Calculated properties

Q: What does DFT (r2SCAN) give for CePd4Al4 in P4/nmm?
A: The V/N is 17 A^3/atom.

Task: estimate the r²SCAN+rVV10 result for rhombohedral Tl2Lu2SnS5 in R3m.
Answer: V/N 25 A^3/atom

Q: What does DFT (r2SCAN) give for hexagonal OsNb4N3H2 in P-6m2 (NM calculation)?
A: The V/N is 10 A^3/atom.

Q: What does DFT-PBE give for monoclinic PbF4 in C2/c?
A: The V/N is 25 A^3/atom.
Experiment gives PbF4 (I4/mmm) a volume of 14.48 Å³/atom (diffraction).